r2SCAN+D3 gives rocksalt potassium iodide a static εr of 4.8. As measured, it has a static permittivity of 5.1 (table mostly at 300 K).
optB88-vdW gives thiospinel CuRh2S4 a volume per atom of 17.2 Å3/atom. In the lab, it shows a volume of 16.76 Å³/atom (diffraction).
LDA predicts that V2GeC (P6_3/mmc) has an incompressibility of 211 GPa. Experimentally, V2GeC (P63/mmc) has a bulk modulus of 165 GPa (MAX phase).
r2SCAN+D4 predicts that B2 HfRh has an enthalpy of formation of -0.85 eV atom⁻¹. Experiment gives HfRh (Pm-3m) a formation enthalpy of -192 kJ/mol, or -0.996 eV per atom (give or take 0.023).
optB86b-vdW gives Ca12Al14O33 (I-4) a lattice parameter along the a axis of 12.035 angstrom and a c lattice constant of 11.934 angstrom.
vdW-DF2 predicts that orpiment (arsenic trisulfide) (P2_1/c) has an enthalpy of formation of -0.18 eV atom⁻¹. As measured, it has a formation enthalpy of -85.8 kJ/mol (α, orpiment, 298.15 K).
revPBE gives β-silver iodide (P6_3mc) an enthalpy of formation of -0.29 eV atom⁻¹. Experiment gives AgI (P63mc) a formation enthalpy of -14.91 kcal/mol (iodargyrite, 298 K).
BEEF-vdW predicts that Cs2PdSe8 (I4_1/acd) has a lattice parameter along the a axis of 15.511 angstrom and a c lattice constant of 13.565 angstrom.
revTPSS predicts that rock-salt KBr (Fm-3m) has a lattice parameter along the a axis of 6.681 angstrom. In experiments on it, a = 6.578 Å (NaCl structure, x-ray diffraction).
PBEsol predicts that rock-salt TiN (Fm-3m) (remark: the same as without the splitting, since it is a metal in PBEsol) has a maximum phonon frequency at Γ with the non-analytical term correction of 536 cm^-1.
PBE+D3 gives mullite-type BiMn2O5 a volume per atom of 11.6 Å3/atom. In experiments on it, the volume is 11.59 Å³/atom (diffraction).
r2SCAN+rVV10 gives strontium pyroniobate (Cmc2_1) a static εr of 43.5. In the lab, it shows a static permittivity of 42 (at 100 kHz).